When monoclinic Bi2 Fe1 O6 Ru1 in C2/m, #12 is calculated with PET-OMat-S (machine-learned potential), the cell volume per atom is 12.9 Å³ per atom.

We ran rSCAN on monoclinic S1 Se5 Zn6 in Cm, #8 and found that its hole effective mass (harmonic mean over directions) is 0.297 m0.

We ran r2SCAN+D3(BJ) on InGaSeTe in P-3m1 and found that its heat of formation is -0.47 eV atom⁻¹.

When trigonal ordered Ge<sub>0.125</sub>Si<sub>0.875</sub>C in P3m1, #156 (uniaxial strain ε = -1% along [0001]) is calculated with rVV10, the cell volume per atom is 10.7 Å³ per atom.

We ran rev-vdW-DF2 on hexagonal Cr1 I1 P1 in P-6m2, #187 and found that its calculated energy gap is 0.00 eV.

When cubic Ge1 O3 Zr1 in Pm-3m, #221 is calculated with DFT-PBEsol, the ρ is 5.152 g/cm³, the average nearest-neighbor distance is 2.213 Å, the lattice parameter a is 4.087 Å and the average distance from the Ge site to its 12 nearest neighbors is 2.890 Å.

We ran DFT-PBEsol on Sc2O3 in R-3c (-1% uniaxial strain along [1-100]) (remark: without LO-TO splitting) and found that its ω<sub>max</sub>(Γ) is 642 cm^-1. Experimentally, unstrained Sc2O3 (Ia-3) has a highest zone-centre phonon of 669 cm⁻¹ (powder, Raman).

We ran GW (G₀W₀@PBE) on C40 CrSi<sub>2</sub> (at a pressure of 1.5 GPa) and found that its calculated energy gap is 0.46 eV. In the lab, CrSi2 (C40 hexagonal, P6222) at ambient pressure shows a band gap of 0.35 eV (indirect).

We ran DFT-PBE on Cd5HgS5Se in P3m1 (at 0.5 GPa) and found that its cell volume per atom is 26.5 Å³ per atom.

When cubic Ti1 W1 in Pm-3m, #221 is calculated with EAM (force field), the energy relative to the R3 phase is 10.25 meV/atom.

We ran PET-MAD-S 1.6 (machine-learned potential) on tetragonal In1 Pt2 Sb1 Y1 in P4/nmm, #129 and found that its heat of formation is -0.74 eV atom⁻¹.

We ran PBE+D3(BJ) on trigonal Mo1 S1 Te3 Ti1 in P3m1, #156 and found that its cell volume per atom is 22.9 Å³ per atom.